As2 Ga2 In1 P1 [P3m1], Si_Ga (next to 1 As and 3 P), dopant: Si, 25%
functional: PBE
remark: doubtful
net spin moment of the cell: 0.102 μB
largest spin moment on one atom: 0.029 μB

Au1 Se1 [C2/m], (010) face, 7.5-Å-thick slab
functional: PBEsol
density of states within about 0.2 eV of the Fermi level: 0.257 states/eV per atom

CaIn2Si2 [P4mm]
functional: LDA
remark: doubtful: it includes the strain energy of another functional's geometry
energy of formation: 0.04 eV per atom

hcp Zn [P63/mmc]
functional: AM05
calculated band gap: 0.00 eV
measured: band gap 0 eV (a metal, no gap)